First-principles data

Zn<sub>2</sub>SSe (space group P-4m2); PBEsol (remark: without LO-TO splitting); highest zone-center phonon: 286 cm-1
Sn<sub>2</sub>Ge<sub>3</sub>Si<sub>3</sub> (space group Cm); GFN1-xTB (tight binding) (remark: without LO-TO splitting); highest zone-center phonon: 449 cm-1
HgCdS<sub>2</sub> (space group P-4m2), uniaxial [110] strain of +1%; MACE-MPA-0 (machine-learned potential) (remark: without LO-TO splitting); highest zone-center phonon: 254 cm-1
MoTi<sub>3</sub>Si<sub>4</sub> (space group Pm); PET-OMat-S (machine-learned potential) (remark: without LO-TO splitting); highest zone-center phonon: 446 cm-1
Ge<sub>2</sub>Si (space group C2/m), under biaxial strain of -0.5% in the (001) plane; PET-MAD-S 1.6 (machine-learned potential) (remark: without LO-TO splitting); highest zone-center phonon: 462 cm-1
AlCu<sub>2</sub>Ag (space group Fm-3m); EAM (force field) (remark: without LO-TO splitting); highest zone-center phonon: 226 cm-1
L10 NiCu (space group P4/mmm); WC (remark: without LO-TO splitting); highest zone-center phonon: 309 cm-1
NbHfCa<sub>2</sub>O<sub>6</sub> (space group P4/mmm); MACE-MPA-0 (machine-learned potential) (remark: without LO-TO splitting); highest zone-center phonon: 737 cm-1
BiSbSe<sub>3</sub>, two-dimensional (2D) nanosheet; RPBE (remark: without LO-TO splitting); highest zone-center phonon: 191 cm-1
Si2GeSn (space group P-4m2), +1% biaxial strain in the (110) plane, other dimensions held; GFN1-xTB (tight binding) (remark: without LO-TO splitting); highest zone-center phonon: 344 cm-1
TaGa (space group Cmmm), uniaxial ε_[010] = +3%, ε<sub>⊥</sub> = 0; MACE-MPA-0 (machine-learned potential) (remark: without LO-TO splitting); highest zone-center phonon: 189 cm-1
Pd<sub>2</sub>Pt<sub>2</sub>Co<sub>3</sub> (space group I4/mmm); PET-OMat-S (machine-learned potential) (remark: without LO-TO splitting); highest zone-center phonon: 229 cm-1
NiSi<sub>2</sub> (space group Fm-3m), under biaxial strain of +2% in the (111) plane; SevenNet-l3i5 (machine-learned potential) (remark: without LO-TO splitting); highest zone-center phonon: 272 cm-1
MgSn2SSe2 (space group P-3m1); PET-OMat-S (machine-learned potential) (remark: without LO-TO splitting); highest zone-center phonon: 244 cm-1
CuPt-ordered Ga<sub>2</sub>AsSb (space group R3m); PET-OMat-S (machine-learned potential) (remark: without LO-TO splitting); highest zone-center phonon: 239 cm-1
HfZrO4 (space group P-4m2), at 12 GPa; PET-OMat-S (machine-learned potential) (remark: without LO-TO splitting); highest zone-center phonon: 684 cm-1
AlGa2N3 (space group Imm2); PBEsol (remark: without LO-TO splitting); highest zone-center phonon: 698 cm-1
CdI2-type HfSe<sub>2</sub>, under biaxial strain of +1.5% in the (0001) plane, other dimensions fixed; SevenNet-0+D3(BJ) (machine-learned potential) (remark: without LO-TO splitting); highest zone-center phonon: 199 cm-1
Ge2HfSnO6 (space group P4/mmm); MACE-MPA-0 (machine-learned potential) (remark: without LO-TO splitting); highest zone-center phonon: 805 cm-1
Al<sub>3</sub>PAsSb (space group P3m1), uniaxial [11-20] strain of +1%; PBE (remark: without LO-TO splitting); highest zone-center phonon: 415 cm-1
GaP (space group P6<sub>3</sub>mc), lattice fixed to that of InP; PET-OMat-S (machine-learned potential) (remark: without LO-TO splitting); highest zone-center phonon: 264 cm-1 [measured: unstrained GaP (F-43m): highest zone-centre phonon 364.2 cm⁻¹ (far-infrared ellipsometry)]
Zn<sub>3</sub>V (space group Pm-3m), under biaxial strain of -1.5% in the (001) plane; SevenNet-0 (machine-learned potential) (remark: without LO-TO splitting); highest zone-center phonon: 221 cm-1
Ga<sub>5</sub>P<sub>3</sub>Sb<sub>2</sub> (space group R3m); PET-OMat-S (machine-learned potential) (remark: without LO-TO splitting); highest zone-center phonon: 344 cm-1
SrHBr (space group P4/nmm); PBE+D3(BJ) (remark: without LO-TO splitting); highest zone-center phonon: 917 cm-1
TiMgO<sub>3</sub> (space group C2/m), under biaxial strain of +4.5% in the (001) plane; r2SCAN (remark: without LO-TO splitting); highest zone-center phonon: 797 cm-1 [measured: unstrained TiMgO3 (R-3): highest zone-centre phonon 714 cm⁻¹ (powder, 293 K, Raman spectroscopy)]
GeSb<sub>2</sub>SeTe<sub>3</sub>, two-dimensional (2D) nanosheet, +4% equibiaxial in-plane strain; PBEsol (remark: without LO-TO splitting); highest zone-center phonon: 169 cm-1
IrNiAs (space group P4/nmm); PET-OMat-S (machine-learned potential) (remark: without LO-TO splitting); highest zone-center phonon: 310 cm-1
AlYSc<sub>2</sub>N<sub>4</sub> (space group Cm); PET-OMat-S (machine-learned potential) (remark: without LO-TO splitting); highest zone-center phonon: 630 cm-1
alpha-Ti (space group P6<sub>3</sub>/mmc), under biaxial strain of +1% in the (0001) plane; PBE (remark: without LO-TO splitting); highest zone-center phonon: 186 cm-1
Zn<sub>5</sub>MgO<sub>6</sub> (space group Cm); rigid-ion Morse (force field) (remark: without LO-TO splitting); highest zone-center phonon: 678 cm-1
3C-SiC (space group F-43m), +1.2% uniaxial strain along [001]; PBEsol (remark: without LO-TO splitting); highest zone-center phonon: 783 cm-1 [measured: unstrained SiC (3C (zinc blende), F-43m): highest zone-centre phonon 797.5 cm⁻¹ (292 K, FTIR reflectance)]
B<sub>2</sub>NP (space group R3m); SevenNet-0 (machine-learned potential) (remark: without LO-TO splitting); highest zone-center phonon: 936 cm-1